With r²SCAN, we obtain for Ce2PtAs2 (P6_3/mmc, No. 194) a volume of 24.6 Å3/atom.
With r²SCAN, we obtain for CaHgPb (P63/mmc) a volume of 28.5 Å3/atom. In experiments on it, the volume is 25.62 Å³/atom (diffraction).
Calculations on KVCl2F2 (P4/mbm) with r²SCAN+U yield a volume of 20.4 Å3/atom.
With r²SCAN+rVV10, we obtain for Li4TiS4 (I4_1/amd, No. 141) (spin-restricted) a volume of 18.6 Å3/atom.